Calculated properties

Formula  Space group  Case  Method  Bulk modulus [GPa]  lab value
WOsB3  P63mc  -  r2SCAN  334  -
cubic La6Pb2CN  Fm-3m, cubic  -  r2SCAN  68  -
cubic magnesium rhodium boride (MgRh3B)  Pm-3m, cubic  -  r2SCAN  195  -
KNaLa2O4  Pmma  -  r2SCAN+rVV10  72  -
orthorhombic lithium beryllium nitride (LiBeN)  Pmn21, orthorhombic  -  r2SCAN+rVV10  112  -
Ba2Ag4HgAl5  Amm2  -  r2SCAN  61  -
hexagonal potassium gold telluride (KAuTe)  P63/mmc, hexagonal  -  r2SCAN+rVV10  34  -
cubic Cr-Fe-Be compound CrFeBe4  F-43m, cubic  -  r2SCAN  116  -
monoclinic Tl2BiSbO4  C2, monoclinic  -  r2SCAN+rVV10  28  -
monoclinic thallium lanthanum titanium oxide (Tl2La2Ti3O10)  C2/m, monoclinic  -  r2SCAN  72  -
monoclinic copper gold telluride (CuAuTe4)  P2/c, monoclinic  -  r2SCAN+rVV10  41  -
KGd2CuS4  Cmcm  -  r2SCAN+rVV10  58  -
La2H3Se  P-3m1  -  r2SCAN  74  -
cubic CoPSe  P213, cubic  -  r2SCAN  144  -
orthorhombic lanthanum europium uranium nitride (LaEu2UN4)  Fmm2, orthorhombic  -  r2SCAN  121  -
CdCl2-type NiCl2  -  -  r2SCAN+U  21  bulk modulus 25.3 GPa
tetragonal cerium boride (CeB4)  P4/mbm, tetragonal  treated as non-magnetic  r2SCAN  187  -
triclinic Al3BO6  P-1, triclinic  -  r2SCAN  220  -
Os3Al5  P4/mmm  -  r2SCAN  214  -
MgAgAs-type ScAuSn  -  -  r2SCAN  101  -
Li2GeF6  P42/mnm  -  r2SCAN  59  -
tetragonal Os-Au-Be compound OsAu2Be3  P4/mmm, tetragonal  -  r2SCAN  181  -
open-framework Si (Si24)  Cmcm  -  r2SCAN  84  bulk modulus 91 GPa (powder, synchrotron X-ray diffraction in a diamond anvil cell)
cubic Nd-Cu-Zn compound Nd2CuZn  Fm-3m, cubic  -  r2SCAN  60  -